Simulation summary

At the DFT (PBEsol) level, RuNi [P4/mmm] shows a cell volume per atom of 11.9 Å^3/atom.

At the DFT-LDA level, PtPdSe2S2 [P21/c] shows a cell volume per atom of 19.8 Å^3/atom.

According to DFT (PBEsol), Ni [Fm3̄m] has a cell volume per atom of 10.4 Å^3/atom. Experimentally, Ni (Fm-3m) has a volume of 10.94 Å³/atom (293 K, diffraction).

At the MACE-MPA-0+D3(BJ) (machine-learned potential) level, BaSrZr2O6 [I-42m] shows a cell volume per atom of 14.6 Å^3/atom.

At the CHGNet 0.3.0 (machine-learned potential) level, In₃AlP₄ [P4̄3m] shows a cell volume per atom of 24.5 Å^3/atom.

According to EAM (force field), W2Mo3 [C2/m] has a cell volume per atom of 15.8 Å^3/atom.

At the PET-OMAD-S+D3(BJ) (machine-learned potential) level, Ga₄TeSeS₂ [P3m1] shows a cell volume per atom of 22.6 Å^3/atom.

According to DFT (PBEsol), Co2Ni3CuAl6 [Pmm2] has a cell volume per atom of 11.7 Å^3/atom.